DFT results

* alpha-cristobalite-like CO2, under biaxial strain of -2.4% in the (001) plane: PET-OMat-S (machine-learned potential) volume 8 Å³/atom; vs experiment: unstrained CO2 (Pa-3): volume 14.82 Å³/atom (150 K, diffraction)
* Y3Ti2AlO9 (P-3m1): GGA-PBE volume 11 Å³/atom
* GeSSe (P3m1): PET-MAD-S 1.6+D3(BJ) (machine-learned potential) volume 21 Å³/atom
* ordered Hf0.5Zr0.5O2 (Cmmm): SCAN volume 13 Å³/atom
* GeSi2O6 (C222): rigid-ion Morse (force field) volume 15 Å³/atom
* W2Co (Fmmm): optB86b-vdW volume 14 Å³/atom
* TaNbMoP3 (P3m1), under biaxial strain of +2% in the (0001) plane: GGA-PBEsol volume 15 Å³/atom
* Hf2Si2CGe3 (Amm2): GGA-PBE volume 20 Å³/atom
* EuCo3Ag2 (P6/mmm): GGA-PBEsol volume 16 Å³/atom
* BC8 C: MACE-MPA-0 (machine-learned potential) volume 5 Å³/atom; vs experiment: C (Fd-3m): volume 5.67 Å³/atom (diffraction)
* Ba2ZrSnO6 (P4/mmm), under biaxial strain of +0.5% in the (001) plane: GGA-PBEsol volume 15 Å³/atom
* Ga2PI (P3m1): rVV10 volume 31 Å³/atom
* ordered ZnTe0.75Se0.25 (Pm-3m): GGA-PBEsol volume 22 Å³/atom
* Fe7Co (C2/m), +1.5% uniaxial strain along [001]: GGA-PBE volume 12 Å³/atom
* Li4CuAsF3 (P6/mmm), under 3 GPa: WC volume 12 Å³/atom
* WMo2 (P-3m1), -2.4% uniaxial strain along [0001]: EAM (force field) volume 16 Å³/atom